DFT results

Pd6GeSi2 (space group P-62m) by DFT-r2SCAN → V/N 14 Å³ per atom
ordered Hf0.75Zr0.25Se2 (space group P2/m) by PET-OMat-S (machine-learned potential) → V/N 25 Å³ per atom
PtAg3 (space group Pm-3m) by HSE12 → V/N 17 Å³ per atom
A15 Ta3Au (space group Pm-3n), uniaxial strain ε = +0.5% along [001] by HSE12s → V/N 18 Å³ per atom [observed: unstrained Ta3Au (Pm-3n): volume 17.78 Å³/atom (diffraction)]
Nb7Au (space group P4/mmm) by optB88-vdW → V/N 18 Å³ per atom
Ga2Al2As2PSb (space group P2) by vdW-DF3-opt2 → V/N 24 Å³ per atom
LiGaSe2 (space group P3m1) by MS-PBEl → V/N 24 Å³ per atom [observed: LiGaSe2 (Pna21): volume 22.98 Å³/atom (diffraction)]
K2BaMo2O8 (space group R-3m), -1% uniaxial strain along [1-100] by DFT-r2SCAN → V/N 17 Å³ per atom
ordered Mg0.75Zn0.25Te (space group P-43m), under biaxial strain of +3% in the (111) plane by WC → V/N 33 Å³ per atom
Ga2AlP3 (space group P3m1), +2% biaxial strain in the (0001) plane by GFN1-xTB (tight binding) → V/N 23 Å³ per atom
Ta3Co5 intermetallic (space group Cmmm) by TM → V/N 13 Å³ per atom
Pb2GeSi7 (space group Imm2) by DFT-PBEsol → V/N 24 Å³ per atom
Y3PdZn2 intermetallic (space group P-3m1) by HSE12s → V/N 23 Å³ per atom
CaAuSi2 (calcium gold silicide) (space group P63/mmc) by DFT-PBEsol → V/N 20 Å³ per atom
ordered ZnS0.6Te0.4 (space group C2), uniaxial strain ε = -1.5% along [010] by DFT-PBEsol → V/N 22 Å³ per atom
MnRh (space group Pm-3m) by DFT-PBEsol (remark: not the ground state) → V/N 13 Å³ per atom [observed: volume 14.10 Å³/atom (diffraction)]
ordered Ba0.5Sr0.25Ca0.25Se (space group Cmmm) by PET-OMat-S+D3(BJ) (machine-learned potential) → V/N 32 Å³ per atom
ordered Al0.5In0.5As0.5Sb0.5 (space group R3m) by DFT-PBEsol → V/N 29 Å³ per atom
ZrCuSn intermetallic (space group P63mc), under biaxial strain of +1% in the (0001) plane by DFT-HSE06 → V/N 19 Å³ per atom
ScNiC2 (scandium nickel carbide) (space group Amm2) by DFT-r2SCAN → V/N 11 Å³ per atom
1T-TaS2 (space group P-3m1), +2.4% biaxial strain in the (0001) plane by rVV10 → V/N 21 Å³ per atom [observed: unstrained TaS2 (Fmm2): volume 35.06 Å³/atom (diffraction)]
Sc2MnAgC (scandium manganese silver carbide) (space group P4/mmm) by DFT-HSE06 → V/N 17 Å³ per atom
LaAu2Si2 (lanthanum gold silicide) (space group I4/mmm) by vdW-DF2 → V/N 22 Å³ per atom [observed: volume 19.15 Å³/atom (diffraction)]
ordered Sn2Se1.5S1.5 (space group P2/m) by BEEF-vdW → V/N 27 Å³ per atom